Simulation summary

According to DD-r2SCANH with spin-orbit coupling, Zn3BeTe4 in Pmn21 has a theoretical band gap of 2.62 eV.

According to G0W0 with spin-orbit coupling, MgIn2S4 in Pnma has a theoretical band gap of 3.09 eV.

According to G0W0 with spin-orbit coupling, La₄Pd₂ThTe₈ in P2 has a theoretical band gap of 1.48 eV.

At the hybrid DFT (HSE06) level, ordered GaTe₀.₇₅S₀.₂₅ in R3m shows a theoretical band gap of 0.86 eV.

At the hybrid DFT (HSE06) level, bismuth tungsten oxide in C2 shows a theoretical band gap of 3.76 eV.

According to hybrid DFT (HSE06), magnesium dimolybdate in C2/c has a theoretical band gap of 5.20 eV.

According to hybrid DFT (HSE06), Bi₂(SO₃)(SO₄)₂ in Cc has a theoretical band gap of 5.13 eV.

At the hybrid DFT (HSE06) level, CdTi₄(AsO₄)₆ in P2₁/c shows a theoretical band gap of 4.19 eV.

At the DFT (r2SCAN) level, HfTi₃CN₃ in R3m shows a theoretical band gap of 0.00 eV.

At the DFT (r2SCAN) level, osmium disilicide in Cmce shows a theoretical band gap of 1.10 eV. Measurements on OsSi2 (Cmce) find a band gap of 1.4 eV (β-FeSi2 type, orthorhombic, 300 K, indirect).

According to DFT (r2SCAN), Sr₄AgScTe₂O₁₂ in P1̄ has a theoretical band gap of 2.08 eV.

According to DFT (r2SCAN), Ag3TaS4 in P-43n has a theoretical band gap of 1.00 eV.

At the DFT (r2SCAN) level, V8O15 in C2/m shows a theoretical band gap of 0.00 eV.

At the r2SCAN+rVV10 level, Ti₄ON in I4₁md shows a theoretical band gap of 0.00 eV.

At the DD-r2SCANH with spin-orbit coupling level, thiogallate-type cadmium aluminum selenide shows a theoretical band gap of 3.55 eV. In experiments on CdAl2Se4 (I-4), the band gap is 3.08 eV (13 K, optical energy gap).

According to DFT (r2SCAN), SnB₂O₄ in Pbcn has a theoretical band gap of 2.86 eV.

According to DD-r2SCANH with spin-orbit coupling, HgIn2GaSnP5 in P21 has a theoretical band gap of 1.27 eV.

According to hybrid DFT (HSE06), BaS in Pm-3m has a theoretical band gap of 2.46 eV. Experimentally, BaS (Fm-3m) has a band gap of 3.81 eV (an indirect gap, at an unstated temperature).

At the hybrid DFT (HSE06) level, Cs3GeO2F3 in I4cm shows a theoretical band gap of 5.52 eV.

At the hybrid DFT (HSE06) level, Ga₂AlS₄ in P3̄m1 shows a theoretical band gap of 2.44 eV.

At the rev-vdW-DF2 level, Cu3As in P63/mmc shows a theoretical band gap of 0.00 eV.

According to DFT (r2SCAN), Hg3CrO5 in P3 has a theoretical band gap of 2.05 eV.

According to hybrid DFT (HSE06), Tl₂SiO₅ in Pnnm has a theoretical band gap of 1.78 eV.

According to DFT (r2SCAN), K₇NaZn₄Ge₄O₁₅(O₂) in P2₁ has a theoretical band gap of 3.29 eV.